Computed values

La2FeAl3 (R-3m)
functional: optB88-vdW
calculated E_gap: 0.00 eV

HgZnSSe (R3m), -1.5% biaxial strain in the (0001) plane
functional: HSE06@PBE
calculated E_gap: 1.21 eV

ZrGeSiN4 (Pm)
functional: DFT-PBE
calculated E_gap: 1.90 eV

La6ZnInC2 (P4/mmm)
functional: AM05
calculated E_gap: 0.00 eV

Cs2Ge2Cl3Br3 (P-4m2)
functional: DFT-PBE
calculated E_gap: 0.91 eV

ordered PtGe0.5Si0.5 (Pmc2_1), -2% biaxial strain in the (001) plane
functional: DFT-PBEsol
calculated E_gap: 0.00 eV

MgZnHF3 (Cmcm)
functional: DFT-PBE
calculated E_gap: 5.10 eV

PbAs2S4 (Pnma), at 6 GPa
functional: HSE06@PBE
calculated E_gap: 0.98 eV

Zr3N4 (I-43d)
functional: PBE0@PBE
calculated E_gap: 3.42 eV
measured: Zr3N4 (phase not stated): band gap = 2.2 eV (approximate value)

monoclinic CoAs2, +3% shear strain between [010] and [001]
functional: DFT-PBEsol
remark: doubtful: the gap is so narrow that the bands may be crossed or inverted
calculated E_gap: 0.07 eV
measured: unstrained CoAs2 (P21/c): band gap = 0.35 eV (thermal gap, approximate)

argutite (GeO2), -0.5% biaxial strain in the (001) plane
functional: DFT-PBEsol
calculated E_gap: 1.61 eV
measured: unstrained GeO2 (rutile, P42/mnm): band gap = 4.68 eV

TaWO4 (P-42_1m), +3% uniaxial strain along [100], other dimensions held
functional: DFT-PBEsol
calculated E_gap: 0.00 eV

TiNiP2S6 (C2)
functional: rev-vdW-DF2
calculated E_gap: 0.37 eV

TiTa2Nb5C4 (P3m1)
functional: DFT-PBE
calculated E_gap: 0.00 eV

EuGa2S2Se2 (Pm), +1.5% biaxial strain in the (001) plane
functional: DFT-PBE
calculated E_gap: 0.00 eV

HfTiV2O8 (Cmm2), -1% biaxial strain in the (010) plane
functional: DFT-r2SCAN
remark: doubtful: the gap is so narrow that the bands may be crossed or inverted
calculated E_gap: 0.13 eV

Ba3ZrSn2O9 (Cmmm)
functional: DFT-r2SCAN
calculated E_gap: 2.93 eV

VHfCN (R3m)
functional: TPSS
calculated E_gap: 0.00 eV

ordered PbS0.75Se0.25 (Cmmm)
functional: DFT (LDA)
calculated E_gap: 0.00 eV

clausthalite (PbSe), started as rocksalt
functional: GW (G₀W₀@PBE)
calculated E_gap: 0.57 eV
measured: band gap = 0.26 eV (rocksalt, direct)

BaHI (P4/nmm)
functional: GW (G₀W₀@LDA)
calculated E_gap: 3.80 eV

Fe2PtPd (P4/mmm)
functional: WC
calculated E_gap: 0.00 eV

ordered Ge0.5Si0.5O2 (Cmmm), +1.5% uniaxial strain along [100], other dimensions held
functional: mBJ
calculated E_gap: 4.62 eV

Y2CuO4 (I4/mmm)
functional: PBE+U
calculated E_gap: 0.00 eV

MgIn2HfO6 (P-3m1), +2.25% uniaxial strain along [11-20]
functional: GW (G₀W₀@PBEsol)
calculated E_gap: 2.81 eV

Al2NP (P-4m2), +2.4% biaxial strain in the (110) plane, other dimensions held
functional: DFT-PBEsol
calculated E_gap: 0.00 eV

Ag2CuSn (Pmn2_1), at 12 GPa
functional: DFT-r2SCAN
calculated E_gap: 0.00 eV

K5NaSe3 (P-62m)
functional: HSE06@PBE
calculated E_gap: 1.97 eV

MgGeN2 (R3m), at 10 GPa
functional: PBEsol+D3(BJ)
calculated E_gap: 0.47 eV
measured: MgGeN2 (Pna21): band gap = 4.28 eV (film, optical transmittance)

ordered Ge0.6Si0.4 (R3m)
functional: HSEsol
calculated E_gap: 0.98 eV
measured: Ge0.6Si0.4 (alloy, amorphous): optical gap = 1.41 eV (film, hydrogenated alloy)

Ti3SiGe4 (P3m1), on the lattice of Sn3SiGe4
functional: optB88-vdW
calculated E_gap: 0.19 eV

GeHfO4 (P2_1)
functional: PBE0
calculated E_gap: 6.56 eV